First-principles data

MnCoPd2Ni8 [P-1]; HSE12s; magnetic moment per atom: 1.23 μB per atom
Co₂Ni₂CuRu₂ [Pm, no. 6]; HSE06 hybrid DFT; magnetic moment per atom: 1.22 μB per atom
CrGeAl2 [I4/mmm], at 15 GPa; r2SCAN meta-GGA; magnetic moment per atom: 0.00 μB per atom
Cr₂NiAu [P4/mmm, no. 123]; rev-vdW-DF2; magnetic moment per atom: 0.00 μB per atom
Mn₃Fe₄ [I4/mmm, no. 139]; DFT (PBEsol); magnetic moment per atom: 1.58 μB per atom
VAu₂ [Cmcm, no. 63], (010) biaxial strain, ε = +1.2%; r2SCAN meta-GGA; magnetic moment per atom: 0.00 μB per atom
Mg₂HgMnTe₄ [P3m1, no. 156]; DFT (PBEsol) (remark: not the ground state); magnetic moment per atom: 0.62 μB per atom
Mn₃Co₂PtNi₂ [Fmm2, no. 42], (001) biaxial strain, ε_∥ = +2.4%, ε_⊥ = 0; HSEsol (remark: doubtful: the run may have ended in a false, metastable or unconverged electronic or spin state); magnetic moment per atom: 0.00 μB per atom
MnFe4Co4Ni [P4mm]; DFT (PBEsol); magnetic moment per atom: 1.48 μB per atom
SrVSb₂ [R3̄m, no. 166], keeping the SrZrSb₂ lattice; mBEEF; magnetic moment per atom: 0.39 μB per atom
Co₂NiGe [P4/mmm, no. 123]; DFT (PBEsol) (remark: doubtful: it relaxed to a cell whose proportions differ from the given one's by over 8%); magnetic moment per atom: 0.48 μB per atom
ordered NiS₀.₅Se₀.₅ [P4̄m2, no. 115], keeping the Pt₂SSe lattice; HSE12s (remark: doubtful); magnetic moment per atom: 0.00 μB per atom
CrIr₃ [Pm3̄m, no. 221], uniaxial strain ε = -0.75% along [111]; HSE06 hybrid DFT; magnetic moment per atom: 0.38 μB per atom
YUO₄ [P4/mmm, no. 123], (001) biaxial strain, ε = +1.6%; MGGAC; magnetic moment per atom: 0.17 μB per atom
FeTl₁₂ [Im3̄, no. 204]; r2SCAN meta-GGA; magnetic moment per atom: 0.23 μB per atom
L10 FeNi [P4/mmm]; r2SCAN meta-GGA; magnetic moment per atom: 1.75 μB per atom [measured: Fe0.5Ni0.5 (alloy, Fm-3m): saturation moment per atom 1.65 μB (magnetisation)]